BaMgHfSe4 (P4/nbm) / RS-DDH / calculated smallest direct gap 4.143 eV
Lu2Se3 (C2/c) / WC (remark: doubtful: it includes the strain energy of another functional's geometry) / energy relative to the R-3c structure -15.81 meV/atom
GaAgTe4 (P2/m), at 1 GPa / HSE06 / lowest optical phonon at the zone centre (negative if imaginary) 46.05 cm⁻¹
BaAl2O4 (P6322), -1.5% uniaxial strain along [0001] / rigid-ion Morse (force field) / energy relative to the unstrained cell 1.771 meV/atom / uniaxial stress, positive in tension -2.550 GPa
Be2TeO (Cmmm) / r²SCAN / volume 14.4 Å³/atom
SrYRu2Si2 (P4mm) / PET-OMat-S (machine-learned potential) / volume 21.7 Å³/atom
Hg2AgInSe4 (I-42m) / r²SCAN / density 6.770 g/cm³ / mean distance to the nearest neighbour 2.634 Å / lattice constant a 6.167 Å / lattice constant c 12.12 Å / mean distance from the Hg site to its 4 nearest neighbours 2.681 Å
Ag2HgSnSe4 (I-42m) / rev-vdW-DF2 / volume 29.1 Å³/atom [experimental value: Ag2HgSnSe4 (Pmn21): volume = 27.13 Å³/atom (diffraction)]
rock-salt NaBr (Fm-3m) / MS2 / calculated band gap 4.98 eV [experimental value: band gap = 7.4 eV]
AgCdScSe3 (Cm) / GGA-PBEsol (remark: doubtful) / mean electronic relative permittivity 7.550 / long-wavelength refractive index (mean over directions) 2.748
AgIn3As2Te2 (P-4m2) / TASK / calculated smallest direct gap 0.407 eV
K2Li2MgZnTe4 (Cm) / LDA / electron effective mass 0.16 m_e
Zr3Hf2NbN6 (P3m1) / MACE-MPA-0 (machine-learned potential) / lowest optical phonon at the zone centre (negative if imaginary) 66.62 cm⁻¹
Cu2Al (Cmc21) / HSE06 / lowest optical phonon at the zone centre (negative if imaginary) 71.96 cm⁻¹
Cu4SnSb (R-3m) / GGA-PBEsol / bulk modulus 103 GPa
Mn2P (P4/nmm) / LAK (remark: not the ground state) / density of states within about 0.2 eV of the Fermi level 0.506 states/eV per atom / spin polarisation near the Fermi level -21.09 % / largest spin moment on one atom 3.401 μB [experimental value: Mn2P (hexagonal, P-62m): ordered moment = 1.68 μB (for Mn, 4.2 K, Mn II site)]
HfAg (P21/m) / HSE06 / transverse speed of sound in a polycrystal 1.244 km/s / elastic Debye temperature 154.8 K
CaNiAgSi2 (F222) / HISS / calculated band gap 0.00 eV
gamma-WO3, at 5 GPa / HISS+SOC / calculated band gap 3.91 eV [experimental value: WO3 (P21/c) at ambient pressure: band gap = 2.7 eV (indirect)]
BiSeO (I4/mmm) / PET-OMAD-S (machine-learned potential) (remark: without LO-TO splitting) / highest zone-center phonon 381 cm-1
Na2AgPO4 (I-42m) / GGA-PBEsol / lowest optical phonon at the zone centre (negative if imaginary) 57.78 cm⁻¹ / mean electronic relative permittivity 2.957 / mean lattice thermal conductivity at 300 K 1.685 W/(m K) / lattice thermal conductivity across the c axis at 300 K 1.802 W/(m K) / lattice thermal conductivity along the c axis at 300 K 1.451 W/(m K) / mean lattice thermal conductivity at 300 K with a single isotope of each element 1.685 W/(m K)
NdTeSe2O (P4/nmm) / N12 / formation energy -1.41 eV/atom
NdFeSi3 (I4mm) / PBEsol+U / magnetic moment 0.66 μB/atom
RbKCl2 (Fm-3m) / GGA-PBEsol / bulk modulus 21 GPa [experimental value: K0.5Rb0.5Cl (alloy, rock salt, Fm-3m): bulk modulus = 16.9 GPa (300 K, adiabatic, from single-crystal constants, resonance)]